Simulation summary

formula	symmetry	case	method	remark	result	experimental value
Hg3Bi3Te5Se	Cm	-	PBEsol	doubtful: the cells may differ in a second way, such as a distortion that only some of them made, so their differences needn't come from the stated change	bulk modulus 47 GPa	-
SrNiAgSi	R3m	-	r2SCAN-L	-	calculated VBM–CBM gap 0.0 eV	-
HgAg<sub>2</sub>GeSSe<sub>3</sub>	Cm, monoclinic	-	r2SCAN	doubtful: the gap is so narrow that the bands may be inverted	conduction-band effective mass 0.06 m0	-
GaPd<sub>5</sub>Zr	P4/mmm, tetragonal	-	r2SCAN	-	bulk modulus 167 GPa	-
PdPt2NiGe2	P3m1	-1.5% uniaxial strain along [1-100]	MACE-MPA-0 (machine-learned potential)	-	cell volume per atom 15 A^3/atom	-
TiAl3-type Pt<sub>3</sub>V	-	-2% strain applied along the [001] axis	r2SCAN	-	cell volume per atom 15 A^3/atom	unstrained Pt3V (I4/mmm): volume 14.36 Å³/atom (diffraction)
In<sub>2</sub>Ir<sub>2</sub>Fe<sub>2</sub>TiZr	P-4m2, tetragonal	-	revTPSS	-	density of electronic states g(E) within roughly 0.2 eV on either side of the Fermi level 0.260 states/eV per atom	-
Sn5SSe3Te	I4mm	-1% uniaxial strain along [001]	PET-OMAD-S (machine-learned potential)	-	cell volume per atom 27 A^3/atom	-
CoNi3Si4	Pmc21	-4.5% biaxial strain in the (001) plane, other dimensions held	PBEsol	-	density of electronic states g(E) within roughly 0.4 eV on either side of the Fermi level 0.260 states/eV per atom; energy relative to the unstrained structure 70.12 meV per atom; average in-plane normal stress (+ tensile, − compressive) -23.77 GPa	-
TiMo3	Fm-3m	-	vdW-DF3-opt2	-	density of electronic states g(E) within roughly 0.2 eV on either side of the Fermi level 0.789 states/eV per atom; average Fermi velocity 5.780 10⁵ m/s	-
Ir3Pt4Cu	P4/mmm	-	MACE-MPA-0 (machine-learned potential)	-	stiffness matrix element C44 129.4 GPa; VRH Poisson's ratio 0.325; longitudinal sound velocity v<sub>l</sub> (polycrystalline) 4.509 km s⁻¹; polycrystalline transverse sound velocity 2.296 km s⁻¹; Debye temperature from elastic constants 312.6 K	-
Pd<sub>12</sub>V<sub>2</sub>AlTi	I4/mmm, tetragonal	-	PBEsol	-	net magnetization 0.1 μ_B/atom	-
SnCu<sub>2</sub>S<sub>2</sub>Te	Imm2, orthorhombic	-	evGW@r2SCAN	-	calculated VBM–CBM gap 0.2 eV	-
CuCo<sub>9</sub>WTi	R3m, rhombohedral	-	PBEsol	-	cell volume per atom 11 A^3/atom	-
AuPd<sub>3</sub>Hf<sub>4</sub>	Pm, monoclinic	-	r2SCAN+D3(BJ)-ATM	-	cell volume per atom 19 A^3/atom	-
Zn<sub>5</sub>CdTe<sub>6</sub>	P3m1, trigonal	-	HSE12s	-	calculated minimum direct energy gap 1.978 eV	-
PtCu6Al7	P2/m	-	PBEsol	without LO-TO splitting	highest-frequency Γ mode without LO–TO splitting 368 cm^-1	-
Mo<sub>2</sub>CrO<sub>8</sub>	P-3m1, trigonal	-	N12-SX	-	net magnetization 0.2 μ_B/atom	-
CaSiP2O8	C2/c	-2.4% uniaxial strain along [001]	AM05	-	calculated minimum direct energy gap 6.119 eV	-
HgAg<sub>3</sub>Y<sub>4</sub>	P4/mmm, tetragonal	-	PET-MAD-S 1.6 (machine-learned potential)	-	stiffness matrix element C44 33.95 GPa; VRH Poisson's ratio 0.311; longitudinal sound velocity v<sub>l</sub> (polycrystalline) 3.699 km s⁻¹; polycrystalline transverse sound velocity 1.935 km s⁻¹; Debye temperature from elastic constants 222.3 K	-
V5Al2C3	R-3m	-	HISS	-	calculated VBM–CBM gap 0.0 eV	-
Sn<sub>2</sub>Cs<sub>4</sub>Cl<sub>4</sub>IBr<sub>3</sub>	Amm2, orthorhombic	-	PBEsol	-	calculated minimum direct energy gap 1.293 eV	-
rubidium hexafluoroiridate(V) (RbIrF<sub>6</sub>)	R-3m, rhombohedral	lattice parameters set to KIrF<sub>6</sub> values	HSE06	-	largest atomic spin magnetic moment 1.392 μ_B	-
ferric antimonate (FeSbO<sub>4</sub>)	I4<sub>1</sub>md, tetragonal	-	HSE06	-	net magnetization 0.0 μ_B/atom	-
CuNi<sub>6</sub>Pt	P4/mmm, tetragonal	-	r2SCAN	-	density of electronic states g(E) within roughly 0.2 eV on either side of the Fermi level 0.948 states/eV per atom; spin polarization near the Fermi level -67.35 %; Voigt–Reuss–Hill shear modulus 96.76 GPa; Hill-averaged Young's modulus 252.2 GPa; stiffness matrix element C11 301.1 GPa; stiffness matrix element C12 169.9 GPa	-
Zn<sub>5</sub>SeTe<sub>4</sub>	I-4, tetragonal	-	WC	-	enthalpy of formation -0.3 eV atom⁻¹	-
In<sub>3</sub>Fe<sub>2</sub>	P-3m1, trigonal	+2% biaxial strain in (0001), no Poisson relaxation	r2SCAN	-	density of electronic states g(E) within roughly 0.2 eV on either side of the Fermi level 0.345 states/eV per atom; spin polarization near the Fermi level -33.76 %; largest atomic spin magnetic moment 2.785 μ_B; energy relative to the unstrained structure 8.825 meV per atom; average in-plane normal stress (+ tensile, − compressive) 3.454 GPa	-
Ga2AlAs3	I-4m2	+2.4% biaxial strain in the (001) plane	PET-OMat-S (machine-learned potential)	without LO-TO splitting	highest-frequency Γ mode without LO–TO splitting 350 cm^-1	-
GaAlCa<sub>2</sub>N<sub>2</sub>	I-4m2, tetragonal	-	PET-MAD-S 1.6 (machine-learned potential)	-	polycrystalline transverse sound velocity 3.814 km s⁻¹; Debye temperature from elastic constants 500.2 K	-
Ni<sub>2</sub>Pt<sub>3</sub>Co<sub>2</sub>	I4mm, tetragonal	+1.2% strain applied along the [110] axis	HSE06	-	cell volume per atom 14 A^3/atom	-
CdRb<sub>2</sub>GeO<sub>4</sub>	I-4, tetragonal	-	MACE-MPA-0 (machine-learned potential)	-	cell volume per atom 19 A^3/atom	-
HgCd<sub>5</sub>S<sub>3</sub>Te<sub>3</sub>	Cm, monoclinic	(001)-plane biaxial strain: +0.8%	M06-SX	-	calculated VBM–CBM gap 1.2 eV	-